Calculated properties

Calculations on Hf3Zr2N5 (No. 166) with GGA-PBEsol yield a volume of 11.5 Å³ per atom.

Calculations on LaCu2InO4 (No. 12) (under biaxial strain of -2% in the (001) plane) with GGA-PBE yield a longest In–neighbour distance in the first coordination sphere of 2.257 Å and an ε⊥ (normal to the (001) plane) of 2.408 %.

Experiment gives unstrained CsO4Cl (Pnma) a density of 3.327 g/cm³ (298 K). Calculations on cubic CsO4Cl (under biaxial strain of +1.6% in the (001) plane) with GGA-PBE yield a D_calc of 2.853 g/cm^3, a mean nearest-neighbor separation of 1.786 Å, a minimum first-shell coordination distance d_min of Cs of 3.383 Å, a longest Cs–neighbour distance in the first coordination sphere of 3.472 Å and an ε⊥ (normal to the (001) plane) of -0.788 %.

With Stillinger-Weber (force field), we obtain for CdZnSeTe (No. 160) (under biaxial strain of -1.2% in the (10-10) plane) a total energy per atom referenced to zero strain of 2.626 meV per atom and a mean biaxial stress (tension positive) of -1.248 GPa.

Calculations on Ta2Nb3N5 (No. 166) (pressurized to 10 GPa) with r²SCAN yield a lattice parameter a of 3.090 Å, a c-axis lattice parameter of 37.83 Å, a D_calc of 11.32 g/cm^3, a mean nearest-neighbor separation of 2.172 Å, a minimum first-shell coordination distance d_min of N of 2.149 Å and a longest N–neighbour distance in the first coordination sphere of 2.217 Å.

With GGA-PBEsol, we obtain for YLuTa2O8 (P2) (-2.4% biaxial strain in the (010) plane) an average electron effective mass of 1.63 m₀.

Experimentally, GaAl2N3 (alloy, P63mc) has a band gap of 4.87 eV (film, optical transmittance and reflectance). With PBE0@PBE, we obtain for GaAl2N3 (No. 156) ((0001) in-plane biaxial strain of +1%, no out-of-plane cell relaxation) a computed band-gap energy of 4.85 eV.

With CHGNet 0.3.0 (machine-learned potential), we obtain for AlBNAs (No. 160) (under biaxial strain of -2.25% in the (0001) plane) (remark: without LO-TO splitting) a highest-frequency Γ mode without LO–TO splitting of 564 1/cm.

Calculations on WVSe4 (No. 187) (-2.25% [1-100] uniaxial strain, lateral dimensions fixed) with PBE+D3(BJ) yield a magnetization M of 0.14 μB per atom.

With r2SCAN0, we obtain for Sc2InGaO6 (P-3m1) a computed minimum direct energy gap of 4.875 eV.

Calculations on ScYAl2O6 (P-3m1) with MACE-MPA-0+D3(BJ) (machine-learned potential) yield a volume of 11.1 Å³ per atom.

As measured, Si0.5Ge0.5 (diamond-type random alloy, Fd-3m) has a highest zone-centre phonon of 490 cm⁻¹ (film, 300 K, Raman scattering). Calculations on SiGe (No. 160) ((0001) in-plane biaxial strain of +1%, no out-of-plane cell relaxation) with PET-MAD-S 1.6 (machine-learned potential) (remark: without LO-TO splitting) yield a highest-frequency Γ mode without LO–TO splitting of 450 1/cm.